Calculated properties

When ordered Ge0.25Si0.75 (C2/m, no. 12) (under 4 GPa pressure) is calculated with r²SCAN, the lowest zone-center optical phonon frequency (negative if imaginary) is 95.02 cm⁻¹.

When ordered ZnS0.5Se0.5 (P3m1, no. 156) is calculated with GGA-PBEsol (remark: without LO-TO splitting), the maximum zone-center phonon frequency (no LO-TO splitting) is 331 cm⁻¹.

We ran SevenNet-0+D3(BJ) (machine-learned potential) on MoSeTe (R3m, no. 160) (remark: without LO-TO splitting) and found that its maximum zone-center phonon frequency (no LO-TO splitting) is 280 cm⁻¹.

We ran RPBE on ordered Ge1.5Si0.5C (P3m1, no. 156) (under 0.5 GPa pressure) and found that its electronic density of states near the Fermi level (within about 0.2 eV) is 0.279 states/eV per atom.

When Sr2RuTaO6 (P4/mmm, no. 123) is calculated with GGA-PBEsol, the electronic density of states near the Fermi level (within about 0.2 eV) is 0.300 states/eV per atom, the spin polarisation near the Fermi level is -18.80 % and the largest single-site spin moment (m_max) is 0.717 μ_B.

When ordered Hg0.25Zn0.75S (P-4m2, no. 115) ((001) plane strained biaxially by +2.4%) is calculated with GGA-PBEsol, the volume per atom is 20.9 A^3/atom.

When Sr2NbSnO6 (C2/m, no. 12) is calculated with GGA-PBE, the volume per atom is 14.2 A^3/atom.

When Pd3PtSe4S4 (P-1) is calculated with GGA-PBEsol, the lattice parameter a is 5.558 angstrom, the unit cell dimension b is 5.684 angstrom, the length of lattice vector c is 7.677 angstrom, the crystallographic density Dx is 6.566 g/cm^3, the average nearest-neighbor distance is 2.291 angstrom and the shortest bond length from S to its first coordination sphere is 2.109 angstrom.

We ran LDA on La2Ni8ZnGa (P-6m2, no. 187) and found that its electronic density of states near the Fermi level (within about 0.4 eV) is 0.684 states/eV per atom.

When a 2D slab of InS (uniaxial Δa/a0 = +4.5%, with a the shortest lattice vector) is calculated with WC, the lowest zone-center optical phonon frequency (negative if imaginary) is 39.75 cm⁻¹.

We ran MACE-MPA-0+D3(BJ) (machine-learned potential) on AlBiO3 (R-3) (remark: without LO-TO splitting) and found that its maximum zone-center phonon frequency (no LO-TO splitting) is 662 cm⁻¹.

We ran GGA-PBEsol on W3Nb2 (C2/m) and found that its volume per atom is 16.3 A^3/atom.

When Ti3CN2 (Immm, no. 71) ((010) plane strained biaxially by -2.4%) is calculated with r²SCAN, the lattice parameter a is 2.945 angstrom, the unit cell dimension b is 4.310 angstrom, the length of lattice vector c is 8.860 angstrom, the crystallographic density Dx is 5.423 g/cm^3, the average nearest-neighbor distance is 2.077 angstrom and the shortest bond length from C to its first coordination sphere is 2.075 angstrom.

When Cu2NiSn (F-43m, no. 216) is calculated with PET-OMat-S (machine-learned potential), the volume per atom is 13.8 A^3/atom. Experiment gives Cu2NiSn (Fm-3m) a volume of 13.26 Å³/atom (diffraction).

When ZrW2MoN4 (P2/m) is calculated with PET-OMAD-S (machine-learned potential), the volume per atom is 10.4 A^3/atom.

We ran GGA-PBEsol on AlGa2N3 (Imm2, no. 44) and found that its lattice parameter a is 3.154 angstrom, its unit cell dimension b is 9.458 angstrom, its length of lattice vector c is 4.453 angstrom, its crystallographic density Dx is 5.212 g/cm^3, its average nearest-neighbor distance is 1.909 angstrom and its shortest bond length from Ga to its first coordination sphere is 1.946 angstrom.

We ran revPBE on Ni2MnSi (Fm-3m) and found that its formation energy per atom is -0.40 eV per atom.

We ran r²SCAN on ordered HgBr0.5I0.5 (I4mm, no. 107) and found that its electron effective mass is 0.29 m₀.

When HfTiSn2O8 (I-42m) is calculated with GGA-PBE (remark: doubtful: it includes the strain energy of another functional's geometry), the formation energy per atom is -2.30 eV per atom.

When Sr2PbRuO6 (P4/mmm, no. 123) is calculated with GGA-PBEsol (remark: doubtful), the electronic density of states near the Fermi level (within about 0.2 eV) is 0.313 states/eV per atom and the largest single-site spin moment (m_max) is 1.708 μ_B.

We ran Tersoff (force field) on Ge and found that its G_Hill is 57.92 GPa, its VRH Young's modulus is 138.5 GPa, its energy with respect to the hexagonal diamond structure is 0.000 meV per atom, its νH is 0.196, its HV (empirical estimate) is 8.746 GPa and its isotropic aggregate VP is 5.359 km/s. When Ge (Fd-3m) is measured, the shear modulus is 55.3 GPa, the Young's modulus is 128 GPa, the Poisson's ratio is 0.278 (close to -s12/s11, cube-axis value), the Knoop hardness is 7.65 GPa and the longitudinal speed of sound is 5400 m/s, or 5.4 km/s (low frequency).

When anatase TiO2 (I4_1/amd, no. 141) (under 4.5 GPa pressure) is calculated with PBE0, the computed energy gap is 4.31 eV. When TiO2 (anatase, I41/amd) at ambient pressure is measured, the band gap is 3.3 eV.

We ran PET-OMat-S (machine-learned potential) on HfZr3CN3 (Amm2, no. 38) (ε_[001] = -1.2%, uniaxial) and found that its volume per atom is 12.2 A^3/atom.

When MnFeAlAs (P21) (+1% uniaxial strain along [100]) is calculated with LDA, the total magnetic moment per atom is 0.72 μB/atom.

When AuInSeTe (P3m1, no. 156) is calculated with PBEsol+D3(BJ) (remark: without LO-TO splitting), the maximum zone-center phonon frequency (no LO-TO splitting) is 220 cm⁻¹.

When AgGaSSe (P3m1) is calculated with PBE+D3(BJ), the electronic density of states near the Fermi level (within about 0.2 eV) is 0.551 states/eV per atom.

When ordered In0.25Ga0.75Se0.5S0.5 (P3m1, no. 156) is calculated with PBE0, the computed Eg^dir is 2.503 eV.

We ran r²SCAN on Pt6FeNi7 (P4/mmm, no. 123) and found that its total magnetic moment per atom is 0.78 μB/atom.

When a 2D slab of CuZnAsBr is calculated with PBEsol+SOC, the computed energy gap is 0.00 eV.

We ran GFN1-xTB (tight binding) on BP (P63/mmc) and found that its C33 is 22.93 GPa, its C44 is 2.58 GPa and its νH is 0.281. Measurements on BP (F-43m) find a Poisson's ratio of 0.19.

We ran MACE-MPA-0 (machine-learned potential) on ordered In0.5Ga0.5Se0.25Te0.75 (Pmm2, no. 25) (under 3 GPa pressure) and found that its volume per atom is 25.9 A^3/atom.

When Zn2PCl (P3m1) (-3.6% biaxial strain in the (0001) plane, other dimensions held) is calculated with MACE-MPA-0+D3(BJ) (machine-learned potential), the strain-induced change in total energy is 30.70 meV per atom and the average in-plane stress (tensile positive) is -6.618 GPa.